rhombohedral Rb₂BaC₂O₆ in R3̄m by HSE06 → theoretical band gap 5.43 eV
triclinic GeOHBr in P1̄ by an optimally tuned hybrid with spin-orbit coupling → theoretical band gap 4.52 eV
orthorhombic gadolinium(III) telluride in Pnma by HSE06 → theoretical band gap 0.54 eV
ilmenite sodium bismuthate(V) by DD-RSH-CAM with spin-orbit coupling → theoretical band gap 3.87 eV; vs experiment: band gap = 2.62 eV
tetragonal MnZn₃S₄ in I4̄2m by HSE06 → theoretical band gap 3.28 eV
monoclinic Co₄Fe₅Ge in C2/m by r2SCAN → theoretical band gap 0.00 eV
pseudobrookite magnesium dititanate by r2SCAN+rVV10 → theoretical band gap 3.27 eV; vs experiment: band gap = 3.4 eV (pseudobrookite)
Ga2TeS in P3m1 by HSE06 → theoretical band gap 1.33 eV
monoclinic ZnBa₂O₃ in C2/c by HSE06 → theoretical band gap 4.48 eV
orthorhombic MgCu₂SiSe₂S₂ in Pmn2₁ by HSE06+D3 → theoretical band gap 2.62 eV
Ba3ZnO4 in R-3c by r2SCAN → theoretical band gap 2.52 eV
zavaritskite (bismuth oxide fluoride) by HSE06 → theoretical band gap 4.51 eV; vs experiment: band gap = 3.4 eV
EuMoO4 in I41/a by HSE06 → theoretical band gap 0.89 eV
Ag2BeSnSe4 in I-4 by HSE06 → theoretical band gap 1.46 eV
double perovskite WCaSr₂O₆ in P2₁/c by HSE06 → theoretical band gap 4.65 eV; vs experiment: band gap = 3.51 eV (double perovskite, powder, optical gap quoted from earlier work)
triclinic In₂Zn₃O₆ in P1 by HSE06 → theoretical band gap 2.46 eV; vs experiment: In2Zn3O6 (lamellar, wurtzite-type ZnO slabs interspersed with InO3 lamella, R-3m): band gap = 2.6 eV
trigonal ordered CdSe₀.₈S₀.₂ in P3m1 by r2SCAN → theoretical band gap 1.09 eV
SrSbBr in P21/m by r2SCAN+rVV10 (remark: without spin-orbit coupling) → theoretical band gap 0.00 eV
rucklidgeite (Bi₂PbTe₄) by vdW-DF3-opt2 → theoretical band gap 0.41 eV; vs experiment: band gap = 0.23 eV (an indirect gap, at 17 K, by angle-resolved photoemission, on a single crystal)
RbZnPO4 in P21 by HSE06 → theoretical band gap 5.69 eV
tetragonal ordered Mg₀.₂₅Zn₀.₇₅S in I4̄2m by HSE06 → theoretical band gap 3.67 eV; vs experiment: Mg0.25Zn0.75S (alloy, P63mc): band gap = 3.95 eV (film, 300 K, optical transmission)
hexagonal ZnCaOSe in P6₃mc by r2SCAN → theoretical band gap 2.72 eV
Lu3Pd4 in R-3 by r2SCAN → theoretical band gap 0.00 eV
4H-silicon carbide in P6₃mc by r2SCAN → theoretical band gap 2.61 eV; vs experiment: band gap = 3.26 eV (4H, below 5 K)
tetragonal GaZn₂LiS₄ in I4̄2m by HSE06 → theoretical band gap 3.74 eV
orthorhombic AlPtLu in Pnma by r2SCAN → theoretical band gap 0.00 eV
monoclinic MoYN₃ in C2/c by HSE06 → theoretical band gap 3.05 eV
tetragonal Ti₂SrAs₂O in P4/mmm by r2SCAN → theoretical band gap 0.00 eV
chalcopyrite BeSnAs2 in I-42d by HSE06 → theoretical band gap 1.33 eV
triclinic Na₃Si₃N₅ in P1̄ by HSE06 → theoretical band gap 4.32 eV
stillwellite-type NdSiBO₅ in P3₁ by HSE06 (remark: 4f levels left out) → theoretical band gap 7.22 eV
orthorhombic Ta₂Ba₂O₇ in Cmcm by HSE06 → theoretical band gap 4.35 eV